When BeHgZnS3 (Imm2) is calculated with DFT-HSE06, the lowest optical phonon at the zone centre (negative if imaginary) is 41.23 cm⁻¹. When Cd3Al3Sb3SO2 (Cm) is calculated with HSEsol, the density of states within about 0.4 eV of the Fermi level is 0.090 states/eV per atom. When Ta3Ir2NiZnAl2 (Amm2) is calculated with DFT-HSE06, the calculated band gap is 0.00 eV. When YZrC2 (P4/mmm) (on the lattice of YZrN2) is calculated with DFT-PBEsol, the density of states within about 0.2 eV of the Fermi level is 0.380 states/eV per atom, the mean Fermi velocity is 6.758 10⁵ m/s, the Drude plasma energy (mean over directions) is 6.099 eV, the Drude plasma energy (in the basal plane) is 6.145 eV, the Drude plasma energy (along c) is 6.006 eV and the resistivity times mean free path, ρλ (mean over directions) is 9.354 10⁻¹⁶ Ω m². When BaAl2Ge2O8 (P-3) is calculated with PET-OMat-S (machine-learned potential), the elastic constant C44 is 23.62 GPa, the Poisson's ratio (Hill average) is 0.320, the longitudinal speed of sound in a polycrystal is 5.611 km/s, the transverse speed of sound in a polycrystal is 2.884 km/s and the elastic Debye temperature is 380.0 K. When CaAg2Se2 (P-3m1) is calculated with HSE12s, the calculated smallest direct gap is 1.636 eV. We ran DFT-HSE06 on Hf2ZrTaTi8 (C2/m) and found that its volume is 18.6 Å³ per atom. When KCaI2Br (Cmcm) is calculated with optB88-vdW (remark: doubtful: it includes the strain energy of another functional's geometry), the energy of formation is -2.08 eV per atom. When CdGdNiGe2 (F222) is calculated with DFT-PBEsol, the density of states within about 0.4 eV of the Fermi level is 0.602 states/eV per atom, the spin polarisation near the Fermi level is -50.20 %, the highest zone-centre vibration of the computed cell is 276.6 cm⁻¹ and the largest spin moment on one atom is 6.981 μB. When alpha-PbO2-type GeO2 (Pbcn) is calculated with r2SCAN+D3(BJ)-ATM, the volume is 9.1 Å³ per atom. Experiment gives GeO2 (P42/mnm) a volume of 9.23 Å³/atom (diffraction). When Sn3InO (Pm-3m) (+2% biaxial strain in the (001) plane) is calculated with DFT (LDA) (remark: without LO-TO splitting), the top optical phonon is 91 cm⁻¹. We ran AM05 on Zr2AgAl (P4/mmm) and found that its volume is 18.8 Å³ per atom. We ran DFT-PBEsol on LuPdSn (P-62m) and found that its density is 10.90 g/cm³, its mean distance to the nearest neighbour is 2.820 Å, its lattice constant a is 7.453 Å, its lattice constant c is 3.802 Å and its mean distance from the Lu site to its 11 nearest neighbours is 3.102 Å. Experimentally, it has a = 7.513, c = 3.783 Å (Fe2P type). We ran MACE-MPA-0 (machine-learned potential) on Cd3In2GaSb3S3 (Cm) and found that its energy of formation is -0.35 eV per atom. We ran PET-OMat-S (machine-learned potential) on SnGe3Te4 (P3m1) (remark: doubtful: it includes the strain energy of another functional's geometry) and found that its energy of formation is -0.09 eV per atom. We ran SCAN+rVV10 on YGaH6 (R-3m) (-1% biaxial strain in the (0001) plane) and found that its density of states within about 0.2 eV of the Fermi level is 0.074 states/eV per atom, its energy relative to the unstrained cell is 1.314 meV/atom and its mean in-plane stress, positive in tension is -1.964 GPa. When FePd2Cu (P4/mmm) is calculated with EAM (force field), the volume is 13.4 Å³ per atom. When CsHF (C2/m) (-1.5% uniaxial strain along [100]) is calculated with DFT-PBEsol, the static permittivity is 6.5. We ran DFT-PBEsol on CsTiO6Cl (P312) (-2.4% biaxial strain in the (0001) plane) and found that its volume is 14.7 Å³ per atom. When WMo2Ta (P4/mmm) is calculated with DFT-PBEsol, the density of states within about 0.2 eV of the Fermi level is 0.453 states/eV per atom, the mean Fermi velocity is 7.367 10⁵ m/s, the shear modulus (Hill average) is 124.4 GPa, the Young's modulus (Hill average) is 324.3 GPa, the elastic constant C11 is 482.0 GPa and the elastic constant C12 is 173.5 GPa. When HfPt2Au (P4/mmm) (on the lattice of HfPt2Ni) is calculated with DFT-HSE06 (remark: without LO-TO splitting), the top optical phonon is 202 cm⁻¹. When ordered K0.5Na1.5PtH2 (P-4m2) is calculated with DFT-PBEsol, the mean electron mass is 0.36 electron masses. We ran DFT-HSE06 on PtNi2Si4 (R-3m) and found that its elastic constant C33 is 397.6 GPa, its elastic constant C44 is 86.46 GPa, its Poisson's ratio (Hill average) is 0.330, its longitudinal speed of sound in a polycrystal is 6.088 km/s, its transverse speed of sound in a polycrystal is 3.066 km/s and its elastic Debye temperature is 430.1 K. We ran LAK on Nb2C (P-3m1) (+0.8% biaxial strain in the (10-10) plane) and found that its calculated band gap is 0.00 eV. When unstrained NbC0.5 (alloy, orthorhombic) is measured, the band gap is 0 eV (a metal, no gap).